Calculations on willemite-II Si3N4 (I-43d) (+1% biaxial strain in the (111) plane) with HSE06@PBE yield a calculated direct band gap of 5.585 eV. Experiment gives unstrained Si3N4 (cubic spinel, Fd-3m) a band gap of 4.8 eV (powder, soft X-ray absorption and emission spectroscopy). Calculations on MnFe₂Al (#139) (under biaxial strain of +1.5% in the (100) plane) with LDA yield a maximum atom-resolved spin moment of 2.081 μ_B. With LDA, we obtain for FePt₂Ni₅ (#123) (under biaxial strain of -0.75% in the (001) plane) a density of electronic states g(E) within roughly 0.2 eV on either side of the Fermi level of 1.326 states/eV per atom, a spin polarisation near the Fermi level of -50.94 % and a maximum atom-resolved spin moment of 2.838 μ_B. With PBE+D3(BJ), we obtain for a sheet of Sb2SSeTe (+1.5% biaxial strain in its plane) a calculated electronic band gap of 0.8 eV. With PBEsol, we obtain for crednerite CuMnO₂ (remark: not the ground state) a lattice parameter a of 5.535 angstrom, a b lattice parameter of 2.879 angstrom, a c lattice constant of 5.847 angstrom, a density of 5.520 g/cm3, a ⟨dNN⟩ of 1.849 angstrom and a β (conventional cell) of 103.6 °. In the lab, it shows a = 5.592, b = 2.883, c = 5.892 Å (on the paper's own axes) and a density of 5.49 g/cm³ (crednerite, calculated from cell). Calculations on Na₂CO₃ (#12) (under biaxial strain of +2.4% in the (100) plane) with revPBE+D3(BJ) yield a calculated electronic band gap of 4.3 eV. With MACE-MPA-0 (machine-learned potential), we obtain for TaNbSe₅ (#6) a volume of 28 Å^3/atom. With HSE06@PBE, we obtain for BaSrZr₂O₆ (#38) (under biaxial strain of +1.5% in the (100) plane) a calculated direct band gap of 5.551 eV.